First-principles data

r2SCAN meta-GGA gives trigonal Ca2MgF6 (P312) a high-frequency relative permittivity of 2.02, a lowest optical phonon frequency of 56 cm^-1, an ω_max(Γ) with LO–TO splitting of 547 cm^-1 and a 1/ε∞ − 1/ε_0 of 0.376. r2SCAN+rVV10, averaged at 300 K predicts that Ruddlesden-Popper Sr2TiO4 (I4/mmm) has a direction-averaged hole mass of 1.71 m₀. phonons alone in PBEsol, at 300 K gives hexagonal LiIr (P-6m2) an electron MFP at 300 K of 8.7 nm. r2SCAN meta-GGA gives tetragonal NiSi3P4 (I-42m) a high-frequency relative permittivity of 15.93. PBEsol, quasi-harmonic to first order predicts that tetragonal CaLaRu4Si4 (P4/mmm) has a direction-averaged linear CTE at 300 K from PBEsol of 7.2 ppm/°C, a PBEsol mean coefficient of linear thermal expansion (CLTE) between 300 and 1000 K of 7.8 ppm/°C, a GGA-PBEsol mean Grüneisen coefficient at 300 K of 1.26 and a PBEsol temperature derivative of pressure at constant volume at 300 K of 2.74 MPa/K. RPBE predicts that Rb5Na7Lu4F24 (P2) (compare: mixture) has a RPBE equilibrium volume of 18.23 Å³ per atom and a RPBE formation energy of -3.186 eV/atom. anisotropic Eliashberg theory in PBEsol predicts that BaIrSb (P213) has a superconducting critical temperature Tc (anisotropic Migdal–Eliashberg) of 0.0 K. r2SCAN meta-GGA predicts that tetragonal TiWB2O8 (I-4) has an average volume per atom of 7.8 Å³ per atom. HSE06 hybrid DFT predicts that K3AlF6 (Fm-3m) has a computed min. direct gap of 8.71 eV. As measured, BiSeI (Pnma) has a formation enthalpy of -102.4 kJ/mol (powder, 298 K, EMF with an ionic-liquid electrolyte). r2SCAN+rVV10 predicts that BiSeI (Pnma) has a formation energy from the elements of -0.44 eV/atom. r2SCAN+rVV10 gives orthorhombic Ba2ZrO3F2 (Imm2) a mass density of 5.70 g cm⁻³ and a cohesive energy Ec of 6.32 eV/atom. r2SCAN+rVV10 gives tetragonal LiAuF4 (I4/mcm) a total magnetic moment per atom of 0.00 μB per atom. As measured, KNO3 (Pnma) has a cohesive energy of 1804.1 kJ/mol (298 K). As measured, KNO3 (α, Pnma) has a density of 2.11 g/cm³ (289 K). r2SCAN meta-GGA gives hexagonal KNO3 (P63/mmc) a mass density of 2.18 g cm⁻³, a signed distance to the hull of all other phases (positive above) of 29 meV per atom and a cohesive energy Ec of 3.86 eV/atom. r2SCAN+U gives Li4Cr3MoO8 (R-3m) a largest atom-resolved magnetic moment of 2.44 μB, a magnetisation μ0M of 0.48 T and an energy advantage of parallel spin alignment over the best alternative arrangement of -87 meV per magnetic atom. r2SCAN meta-GGA predicts that cubic KBaNb2O6 (Fm-3m) has a formation energy from the elements of -2.98 eV/atom. r2SCAN meta-GGA predicts that hexagonal BaCuSi (P63/mmc) has a mass density of 5.04 g cm⁻³, a signed distance to the hull of all other phases (positive above) of 70 meV per atom, a cohesive energy Ec of 3.84 eV/atom and an electronic density of states at the Fermi level N(EF) of 0.66 per eV per atom. r2SCAN+rVV10 predicts that orthorhombic RbO2H (Cmc21) has an average volume per atom of 15.2 Å³ per atom. r2SCAN meta-GGA predicts that tetragonal KLi3I4 (I-42m) has an average volume per atom of 35.2 Å³ per atom. GGA-PBEsol gives orthorhombic ZrGa2 (Cmmm) a ρ(300 K) for 8 nm × 8 nm wire of 29.6 μΩ cm. r2SCAN+rVV10 predicts that monoclinic RbBiMo2O8 (C2/c) has a formation energy from the elements of -2.07 eV/atom. G0W0 from r2SCAN (with r2SCAN's spin-orbit coupling added) predicts that orthorhombic Li2ZnSiS4 (Pmn21) has a smallest direct bandgap in single-shot GW (G₀W₀) with spin–orbit effects of 4.88 eV and a computed energy of the minimum direct gap above Eg in G₀W₀ with SO coupling of 0.00 eV. r2SCAN meta-GGA predicts that cubic Ba2InSbO6 (Fm-3m) has a computed Kane energy EP of the lowest direct interband transition of 0.00 eV. Experimentally, InBi (P4/nmm) has a volume of 29.88 Å³/atom (diffraction). r2SCAN+rVV10 predicts that tetragonal InBi (P4/nmm) has an average volume per atom of 28.9 Å³ per atom. When SnTe (Fm-3m) is measured, the volume is 31.55 Å³/atom (diffraction). r2SCAN+rVV10 predicts that rhombohedral SnTe (R-3m) has an average volume per atom of 33.6 Å³ per atom.